DFT results

ScZrRuZn [F-43m] | DFT (r2SCAN) | mass per unit volume 7.137 g/cm³ | mean NN distance 2.838 Å | length of lattice vector a 6.555 Å | average distance from the Zn site to its 8 nearest neighbors 2.838 Å
PdNi2Al [#123], -0.5% uniaxial strain along [001] | PET-OMat-S (machine-learned potential) | lowest zone-center optical phonon frequency (negative if imaginary) 145.9 cm^-1
Ti3W3Ge2Si [#189] | SCAN (remark: doubtful: it includes the strain energy of another functional's geometry) | enthalpy of formation -0.41 eV/atom
LiNbIrGa [#216] | DFT (PBEsol) (remark: doubtful) | static ε_r 37.2
TiGeO4 [#119] | DFT (PBEsol) | length of lattice vector a 3.701 Å | c-axis lattice parameter 9.687 Å | mass per unit volume 4.617 g/cm³ | mean NN distance 1.902 Å | minimum distance from Ti to its nearest neighbors 1.923 Å | distance from titanium to the furthest atom in its first coordination sphere 2.005 Å
Zn2SnSe4 [#82], at 6 GPa | DFT (r2SCAN) | lowest zone-center optical phonon frequency (negative if imaginary) 68.94 cm^-1 | one-third of the trace of the high-frequency dielectric tensor 7.674 | mean long-wavelength refractive index 2.770
Mg3AuZn2 [#123] | DFT-LDA | DOS near E_F (about ±0.2 eV) 0.299 states/eV per atom
TlF [P4/nmm], at 2 GPa | r²SCAN+rVV10 | volumetric strain -6.244 %
V2O [#164] | SevenNet-l3i5 (machine-learned potential) (remark: doubtful: it relaxed to a cell whose proportions differ from the given one's by over 8%) | mean atomic volume 12.8 A^3/atom
ordered In0.5Ga0.25Al0.25N [#111] | GFN1-xTB (tight binding) | mean atomic volume 14.7 A^3/atom
NiFeS2 [#115] | hybrid DFT (HSE06) (remark: doubtful) | calculated bandgap 1.06 eV
LaCuAlSi2 [#119] | r²SCAN+SOC | enthalpy of formation -0.51 eV/atom
NiGe [#59] | PET-OMAD-S (machine-learned potential) | mean atomic volume 12.8 A^3/atom [measured: NiGe (Pnma): volume = 13.40 Å³/atom (diffraction)]
Ir2CuAl6 [#164] | hybrid DFT (HSE06) | DOS near E_F (about ±0.2 eV) 0.376 states/eV per atom
rhombohedral BS | r²SCAN+D3(BJ) (remark: doubtful: the cell may not be fully relaxed) | mean atomic volume 13.5 A^3/atom
ordered W0.75Mo0.25C [#25] | BEEF-vdW | enthalpy of formation -0.17 eV/atom